crystal; space group; case; theory; result; measured
CuGaGe2P4; Pc; non-spin-polarized; r2SCAN+rVV10; volume 19.2 Å³ per atom; -
Sc3Fe2RuGa9; P4/mmm; -; r²SCAN; computed band gap 0.00 eV; -
Li3MgBe2P3; I4mm; -; r²SCAN; net magnetic moment 0.00 μB per atom; -
GaSiO2(BO3); P1; -; r²SCAN; "density 3.69 g/cm³; energy above competing phases 74 meV/atom; cohesive energy 6.01 eV/atom"; -
ordered Sn0.375Ge0.625; Aem2; -; r²SCAN; volume 27.2 Å³ per atom; -
Ag2Ir2O5; Pmm2; -; r²SCAN; volume 12.1 Å³ per atom; -
TiFeSb; F-43m; j: 0.4, double counting: fixed, bands: r2scan, kelvin: 600; r2SCAN+DMFT at 600 K with J = 0.4 eV and a fixed double counting; magnetic ions' share of the states at the poorer edge of the gap by DMFT, taken as 0 if there is no gap or a wide band sets it 0.00 %; -
CuO; Cccm; -; r²SCAN; net magnetic moment 0.00 μB per atom; -
Ni3Cu; P63/mmc; -; r²SCAN; formation energy 0.07 eV per atom; -
MgCoFe2Mo2O8; C2/m; -; r2SCAN+U; "largest atomic moment 3.74 μB; magnetisation 0.07 T; lead of parallel spins over the best other order -217 meV per magnetic atom"; -
Cu2Cd3O5; C2/c; start: HSE06; spin-polarised G0W0@HSE06; margin from the conduction edge up to the lowest empty d level by G0W0 from HSE06 1.75 eV; -
alpha-CuGaO2; -; -; r2SCAN+rVV10; computed band gap 1.32 eV; band gap 2.55 eV (powder, optical absorption)
SnPo; Fm-3m; -; r2SCAN+rVV10; volume 33.7 Å³ per atom; -
Mg6Ti8N7; P-3m1; -; r²SCAN; "shear modulus 80.5 GPa; Young's modulus 195 GPa"; -
MgAg2; Immm; non-spin-polarized; r²SCAN; formation energy -0.14 eV per atom; -
YCF7; P21; -; r2SCAN+rVV10; "density 3.44 g/cm³; energy above competing phases 35 meV/atom; cohesive energy 5.14 eV/atom"; -
SrZr2VN5; I4/mcm; -; r²SCAN; formation energy -1.42 eV per atom; -
Cr2WO4Cl4; I41/amd; -; r2SCAN+U; formation energy -1.80 eV per atom; -
TiF4; P63/m; -; r2SCAN+U+rVV10; "shear modulus 18.7 GPa; Young's modulus 44.5 GPa"; -
Ti8TaTlSi2C6; P-3m1; -; r²SCAN; "density 6.56 g/cm³; energy above competing phases 24 meV/atom; cohesive energy 6.56 eV/atom; states at Fermi level 0.31 per eV per atom"; -
Hf3In2Ga; Cmmm; -; r²SCAN; "density 11.40 g/cm³; energy above competing phases 83 meV/atom; cohesive energy 4.74 eV/atom; states at Fermi level 0.55 per eV per atom"; -
BiRuO4; Cmcm; -; HSE; formation energy -0.99 eV per atom; -
TaZn; Imma; -; r²SCAN; volume 15.5 Å³ per atom; -
LiSr4CuNi2N4; Fmmm; -; PBEsol+DMFT at 600 K with a fixed double counting; magnetic ions' share of the states at the poorer edge of the gap by DMFT, taken as 0 if there is no gap or a wide band sets it 0.00 %; -
CsLaGe; Pnma; -; r²SCAN; net magnetic moment 0.00 μB per atom; -
LaSc3InN5; P3; -; r²SCAN; formation energy -1.55 eV per atom; -
gamma-CuCl; -; -; r²SCAN; "density 4.28 g/cm³; energy above competing phases 54 meV/atom; cohesive energy 3.13 eV/atom"; density 4.14 g/cm³ (nantokite, measured specific gravity), cohesive energy 3.16 eV per atom (heats of formation)
Ta4O5; P42/nmc; -; r²SCAN; net magnetic moment 0.00 μB per atom; -
Fe(SCN)2; C2/m; -; r2SCAN+rVV10; "shear modulus 13 GPa; Young's modulus 34 GPa"; -
Fr3KPt2BiSb3; Pmn21; -; r2SCAN+rVV10; formation energy -0.54 eV per atom; -
MgSc2GaTiN5; P3m1; -; r²SCAN; "density 4.46 g/cm³; energy above competing phases 88 meV/atom; cohesive energy 5.66 eV/atom"; -
In4B; P4/mmm; -; r²SCAN; volume 23.2 Å³ per atom; -